First-principles data

Calculations on Pb₂CdSnTe₄ [R3̄m] with BEEF-vdW yield an average volume per atom of 34 Å³ per atom.

Calculations on Na₂YScS₄ [P3̄m1] with DFT (PBEsol) yield a heat of formation of -1.8 eV atom⁻¹.

With r2SCAN meta-GGA, we obtain for Y2FeZnC [P4/mmm] (+2.4% uniaxial strain along [110]) (remark: without LO-TO splitting) an ω_max(Γ) of 720 1/cm.

Calculations on rutile-type ruthenium dioxide (shear strain of +1.12% between the [100] and [001] directions) with GFN1-xTB (tight binding) yield an energy relative to the unstrained structure of 0.312 meV/atom and a τ_shear of 0.822 GPa.

Calculations on Ba8Zn3Cd [C2/m] with DFT (PBEsol) yield a longitudinal wave velocity of the polycrystalline aggregate of 2.525 km/s, a polycrystalline shear wave velocity of 1.499 km/s and a Debye temperature from elastic wave velocities of 143.4 K.

With PBEsol+U+SOC, we obtain for CuAgCoBr₄ [I4̄] a maximum spin magnetic moment on a single atom of 2.677 Bohr magnetons and a maximum absolute local orbital moment of 0.197 Bohr magnetons.

With r2SCAN meta-GGA, we obtain for alpha-cesium antimony chloride [P3̄m1] an average volume per atom of 34 Å³ per atom. Measurements on Cs3Sb2Cl9 (P321) find a volume of 33.68 Å³/atom (diffraction).

With DFT (PBEsol), we obtain for Cd₆S₅Se [R3m] a conduction-band effective mass of 0.10 m0.

Calculations on CdGePAs [R3m] with r2SCAN meta-GGA yield a heat of formation of -0.1 eV atom⁻¹.

Calculations on Ta₂P₃ [P6̄m2] with DFT (PBEsol) yield an elastic tensor component C33 of 437.4 GPa, an elastic tensor component C44 of 103.8 GPa, a ν_VRH of 0.274, a longitudinal wave velocity of the polycrystalline aggregate of 5.480 km/s, a polycrystalline shear wave velocity of 3.059 km/s and a Debye temperature from elastic wave velocities of 399.1 K.

Calculations on TiV₃C₄ [Pm3̄m] with r2SCAN meta-GGA yield an average volume per atom of 9 Å³ per atom.

Calculations on BaAu2AgZn2 [C2/m] with HSE06 hybrid DFT yield a density of states N(E) averaged over approximately EF ± 0.4 eV of 0.299 states/eV per atom.